DFT results

- Mn5Mo2 (I4/mmm, #139): r2SCAN+SOC (remark: doubtful) calculated E_g 0.00 eV
- RhPt5Cu4 (P4/mmm): DFT-LDA calculated E_g 0.00 eV
- CaTl2Se2O8 (R-3m, #166): optB88-vdW calculated E_g 4.12 eV
- Kr (Im-3m), at 3 GPa: HISS calculated E_g 9.54 eV [lab value: Kr (Fm-3m) at ambient pressure: band gap = 11.59 eV]
- Nb4Ni3PtSi8 (I-42m, #121): GGA-PBEsol calculated E_g 0.00 eV
- Sn2SSe3 (P-1): HSE06+D3(BJ) calculated E_g 1.14 eV
- LaHfNO2 (Imma, #74), under 2.5 GPa: HSE06@PBE calculated E_g 3.52 eV [lab value: LaHfNO2 (Pnma) at ambient pressure: band gap = 3.35 eV]
- Ba3LaZn4 (P4/mmm, #123): GGA-PBEsol calculated E_g 0.00 eV